{"formula": "ZnWN2", "sg": "P63/mmc", "xc": "PBEsol", "volume [Å³ per atom]": 9.7}
{"formula": "Zr6RuO", "sg": "P-1", "xc": "HSE06", "density of states within about 0.2 eV of the Fermi level [states/eV per atom]": 0.373}
{"formula": "layered perovskite Sr2TiO4", "xc": "LDA", "calculated band gap [eV]": 1.95, "experimental value": "band gap 3.33 eV (Ruddlesden-Popper n=1 layered perovskite, tetragonal, powder, UV-Vis diffuse reflectance)"}
{"formula": "Sc6PBi5", "sg": "C2/m", "xc": "PET-MAD-S 1.6 (machine-learned potential)", "shear modulus (Hill average) [GPa]": 33.06, "Young's modulus (Hill average) [GPa]": 84.75, "Poisson's ratio (Hill average)": 0.282, "longitudinal speed of sound in a polycrystal [km/s]": 3.878, "transverse speed of sound in a polycrystal [km/s]": 2.137, "elastic Debye temperature [K]": 240.2}